First-principles data

Formula	Symmetry	System	expt.	Theory	Remark	Result
Mg2CdS3	Cmc21	(110) surface	-	DFT (r2SCAN)	-	surface energy σ 0.6 J/m^2
PtTi$_3$C$_2$	P6$_3$/mmc	-	-	DFT (r2SCAN)	-	V/N 12 Å^3/atom
Ir$_2$Tb$_2$Ge	C2/c	-	-	DFT (r2SCAN)	-	E$_f$ -1.0 eV/atom
InMg$_2$CuS$_4$ (110) surface	I$\bar{4}$2m	-	-	DFT (r2SCAN)	-	surface energy σ 0.6 J/m^2
GeTa3Te6	Pnma	(010) surface	-	DFT (r2SCAN)	on (010), O next to Te, H to Ta	r²SCAN co-adsorption energy of adjacent H$_2$O fragments 2.14 eV
ZnNi$_6$Ti (011) surface	Cmmm	-	-	DFT (r2SCAN)	-	vacuum work function 4.8 eV
SnCu$_2$Pt$_5$	Pbam	pH: 7	-	a Pourbaix diagram (r2SCAN, with tabulated energies of ions and oxides)	-	ΔG$_{pbx}$ (pH 7, 1.23 V) 1.32 eV/atom; fraction of non-O, non-H atoms dissolved or released as gas at pH 7 and 1.23 V 0.00 %; V(O-containing solid products)/V(parent) at pH 7, E = 1.23 V 2.0
ε-FeSi-type NiSi	-	O in an interstitial position (O$_\text{i}$)	-	DFT (r2SCAN)	-	ΔV$_{rel}$(O_i) 14.8 Å3; change in the cell's net magnetic moment due to a single oxygen interstitial 0.00 μ_B
Hf$_5$Y$_3$N$_8$	R$\bar{3}$m	-	-	DFT (r2SCAN)	-	crystallographic density D$_x$ 10.54 g/cc; decomposition energy ΔE$_d$ (compound minus competing phases) 26 meV per atom; cohesive energy per atom 7.13 eV/atom; DOS at the Fermi level 0.21 per eV per atom
La$_2$KTe$_3$	P$\bar{3}$m1	-	-	r2SCAN+rVV10	-	elastic shear modulus 20 GPa; modulus of elasticity in tension 51 GPa
pure-silica zeolite A (SiO$_2$)	-	(111) surface	SiO2 (amorphous): ionisation energy 9.4 eV	DFT (r2SCAN)	-	ionization potential 8.5 eV
LiNbO3-type SnZnO$_3$	R3c	-	-	DFT (PBEsol)	-	compression modulus 183 GPa
In$_2$Mg$_6$N	P4/mmm	P in an interstitial position (P$_\text{i}$)	-	DFT (r2SCAN)	-	binding energy of an extra phosphorus atom to the host lattice 0.02 eV; ΔV$_{rel}$(P_i) 26.2 Å3; change in the cell's net magnetic moment due to a single phosphorus interstitial 0.00 μ_B
AgInSeS	Cc	-	-	r2SCAN+rVV10	-	elastic shear modulus 13 GPa; modulus of elasticity in tension 36 GPa
Mn$_2$Ni$_6$PbTe$_3$O$_{18}$ (11$\bar{2}$0) surface	P6$_3$/m	-	-	r2SCAN+U	-	ionization potential 5.5 eV
Cu$_2$GeSeS$_2$	Imm2	-	-	r2SCAN+rVV10	-	elongation of the equilibrium crystal shape 1.09; flatness of the crystal's equilibrium form 1.003; dominant facet family's share of the equilibrium crystal shape (ECS) area 25 %; average surface energy of the equilibrium crystal shape 0.58 J/m^2; formation energy at a particle size of 5 nm -0.292 eV/atom; Wadell sphericity of the Wulff polyhedron 0.94
GdZrCu4Si4	P4/mmm	(113) surface	-	DFT (r2SCAN)	-	surface energy σ 1.5 J/m^2
Sc$_3$As$_2$Se (010) surface	Immm	-	-	DFT (r2SCAN)	-	vacuum work function 3.4 eV
In$_3$Ti$_{13}$	Amm2	-	-	DFT (r2SCAN)	the magnetic order is undecided	largest local moment 1.12 μ_B; volume magnetization μ$_{0M}$ 0.06 T; Fermi-level spin polarization magnitude 9 %
InAuSc	F$\bar{4}$3m	-	-	DFT (r2SCAN)	-	calculated band-gap energy 0.0 eV
CaTb2Se4	P2/m	-	-	r2SCAN+rVV10	-	crystallographic density D$_x$ 5.69 g/cc; decomposition energy ΔE$_d$ (compound minus competing phases) 30 meV per atom
PbY$_2$S	I4$_1$/amd	face: (0 0 1)	-	a learned potential, on slabs that it relaxed and DFT didn't	-	weighted surface energy ⟨γ⟩ from the Wulff construction (slabs optimised with an ML potential, not with DFT) 0.73 J/m^2; percentage area of the dominant form in the equilibrium habit, from slabs optimised with a machine-learned interatomic potential and not DFT 68 %; flatness of the Wulff construction from slabs optimized with a machine-learned interatomic potential and not with DFT 1; equilibrium crystal shape (ECS) elongation from MLFF-relaxed slabs without DFT relaxation 1.08; Wulff shape sphericity (MLIP-relaxed slabs, no DFT relaxation) 0.81; {001} contribution to the surface area of the equilibrium crystal shape (ECS), from slabs optimized with an ML potential rather than DFT 31.6 %
Zn$_{11}$GeMo$_{12}$O$_{48}$	C2	NSP calculation	-	r2SCANh	-	V/N 11 Å^3/atom
NiSeO$_4$ (111) surface	Cmcm	-	-	r2SCAN+U	-	surface energy σ 0.7 J/m^2
Ba$_2$GeAs$_2$	P2$_1$/c	-	-	the study of doping limits (r2SCAN, against HSE06's band edges)	-	n-type Fermi-level pinning position below the conduction band edge -0.41 eV; p-type doping limit above the VBM -0.54 eV; lower of the two doping limits, each measured into the gap from its band edge -0.54 eV
Al$_4$Fe	Im$\bar{3}$m	-	-	DFT (r2SCAN)	-	mean E$_{vac}$ for a set of vacancies 1.77 eV
In$_4$GeS$_4$	Pa$\bar{3}$	O in an interstitial position (O$_\text{i}$)	-	the study of a defect (r2SCAN, against HSE06's band edges)	-	defect formation enthalpy at mid-gap E$_F$ under the growth conditions most favourable to the defect 0.95 eV; formation energy of the interstitial with the Fermi level at midgap, referenced to the pure element -1.80 eV
NiNa$_2$H$_4$	I4/mmm	-	-	DFT (r2SCAN)	-	crystallographic density D$_x$ 2.67 g/cc; decomposition energy ΔE$_d$ (compound minus competing phases) -2 meV per atom; cohesive energy per atom 2.56 eV/atom
hausmannite (Mn$_3$O$_4$)	-	-	density 4.84 g/cm³ (hausmannite, given as specific gravity), cohesive energy 3226.6 kJ/mol (298 K)	DFT (r2SCAN)	-	crystallographic density D$_x$ 4.88 g/cc; decomposition energy ΔE$_d$ (compound minus competing phases) -55 meV per atom; cohesive energy per atom 5.09 eV/atom
Ga$_2$MgSiN$_4$	Pmn2$_1$	-	-	hybrid DFT (HSE06)	-	V/N 11 Å^3/atom
Ga$_2$MgGeN$_4$	I$\bar{4}$2m	-	-	hybrid DFT (HSE06)	-	V/N 12 Å^3/atom
TaNdRa$_2$O$_6$	Fm$\bar{3}$m	-	-	DD-r2SCANH	4f levels left out	calculated band-gap energy 5.8 eV